Mo₂ZrHf₃N₆ (space group R3) | DFT (LDA) | theoretical energy band gap: 0.00 eV
FeOCl (space group Pmmn), sheet, 1 layer | LDA+U (remark: not the ground state) | theoretical energy band gap: 0.88 eV; vs experiment: bulk FeOCl (Pmmn): band gap 1.9 eV
CaCl₂ (space group Fm3̄m), (311) surface plane, 10.0 Å thick film | HSE06@PBE | theoretical energy band gap: 6.62 eV; vs experiment: bulk CaCl2 (Pnnm): band gap 10.5 eV (single crystal, XPS and quantum yield)
anti-Ruddlesden-Popper Sr₄Sb₂O (space group I4/mmm), (100) surface plane, 7.4 Å thick film | DFT-PBEsol | theoretical energy band gap: 0.00 eV
NaYS2 (space group R-3m), (11-20) surface, 7.9 Å film | DFT-r2SCAN | theoretical energy band gap: 2.85 eV; vs experiment: NaYS2 (R-3m): band gap 4.01 eV (doped, band edge in photoluminescence excitation)
GeSb₂Te₄ (space group R3m), two-dimensional crystal, 1 layer thick | revTPSS | theoretical energy band gap: 0.37 eV
CaY2Te4 (space group P2/m) | DFT-PBEsol | theoretical energy band gap: 0.41 eV
Al₄CuPt (space group Cmme), (110) surface plane, 4.5 Å thick film | DFT-r2SCAN | theoretical energy band gap: 0.00 eV
Sr₂F₃Cl (space group R3m) | DFT-PBE | theoretical energy band gap: 5.84 eV
SnBaS₂ (space group P2₁/c) | DFT-PBEsol | theoretical energy band gap: 1.62 eV; vs experiment: band gap 2.4 eV (monoclinic)
TaSiC₂ (space group P6₃mc) | RPBE | theoretical energy band gap: 0.00 eV
Sn₃SSeTe (space group P3m1), (112̄0) surface plane, 6.4 Å thick film | DFT-HSE06 | theoretical energy band gap: 0.79 eV